Within r²SCAN+D3(BJ), C8H12O4 (P-1, no. 2) (under an applied pressure of 2 GPa) is found to have a volume per atom of 7.2 Å³/atom. When C8H12O4 (P-1) at ambient pressure is measured, the volume is 8.83 Å³/atom (296 K, diffraction).
AlInSe3 (R3m, no. 160) was studied in r²SCAN+rVV10, where its average electron effective mass equals 0.15 m0.
Mn4CuC2As (P-6m2, no. 187) was studied in PET-OMat-S (machine-learned potential), where its volume per atom equals 11.2 Å³/atom.
InAl4PSb4 (I-4) (at 1 GPa) was studied in BLYP+D3, where its hole effective mass mh* harmonically averaged over directions equals 0.188 m0.
Ti2Si2O7 (C2/m, no. 12) (with the lattice vectors of Sc2Si2O7) was studied in GGA-PBEsol, where its average distance from each atom to its closest neighbor equals 1.722 Å and its avg. NN distance at the Ti site (6 neighbors) equals 2.097 Å.
LiNb13O33 (C2/m, no. 12) was studied in r²SCAN+D3(BJ), where its average electron effective mass equals 0.88 m0.
Within PET-MAD-S 1.6 (machine-learned potential), MgZn5S6 (C222, no. 21) (with the lattice vectors of MgCd5S6) is found to have a bulk modulus K of 25 GPa.
Within r²SCAN, Sc5Al3C (P6_3/mcm, no. 193) is found to have a theoretical density of 2.986 g cm⁻³, an average distance from each atom to its closest neighbor of 2.629 Å, an a-axis length of 8.332 Å, a lattice parameter c of 5.877 Å and an average distance from the Sc site to the atoms in its nearest-neighbour shell of 2.740 Å.
YNi2Pb (P6_3/mmc, no. 194) was studied in PET-OMat-S (machine-learned potential) (remark: without LO-TO splitting), where its highest Γ-point phonon frequency equals 177 cm⁻¹.
Within DFT-LDA, Fe4CoAl2 (R-3m, no. 166) (under an applied pressure of 4 GPa) is found to have an electronic density of states near the Fermi level (within about 0.2 eV) of 0.787 states/eV per atom, a spin polarisation of the electronic states near the Fermi level of 46.74 % and a largest local spin magnetic moment μ_spin of 1.972 Bohr magnetons.
PbInAlF6 (P312, no. 149) was studied in vdW-DF-C09, where its computed Eg equals 2.97 eV.
Within PET-OMAD-S (machine-learned potential), Pb4Mg2Se5Te (P-3m1, no. 164) (ε_biax = +2.4% in the (11-20) plane, all other strains zero) is found to have an energy relative to the unstrained structure of 10.56 meV/atom and a mean in-plane stress σ∥ (positive = tensile) of 2.498 GPa.
Within HSEsol+SOC, Ti4TaC5 (I4/m, no. 87) (under an applied pressure of 10 GPa) is found to have an electronic density of states near the Fermi level (within about 0.2 eV) of 0.153 states/eV per atom.
Ca2RuAuO6 (R3, no. 146) was studied in GGA-PBEsol, where its volume per atom equals 12.3 Å³/atom.
Within GGA-PBEsol, Zn2SnGeN4 (Pmn2_1, no. 31) is found to have an average electron effective mass of 0.10 m0.
Within r²SCAN+D3(BJ), V2Se (P4/nmm, no. 129) (uniaxial ε_[001] = +2.4%, ε⊥ = 0) is found to have an average distance from each atom to its closest neighbor of 2.541 Å, a min. Se–1NN distance of 2.509 Å and a longest Se bond length in the first coordination shell of 2.633 Å.